First-principles data

r2SCAN+rVV10 run on alpha-mercury sulfide finished: cell volume per atom = 24.0 A^3/atom; vs expt.: volume = 23.55 Å³/atom (diffraction)
PBE run on PtNi3GeSi3 [Pm] finished: cell volume per atom = 13.4 A^3/atom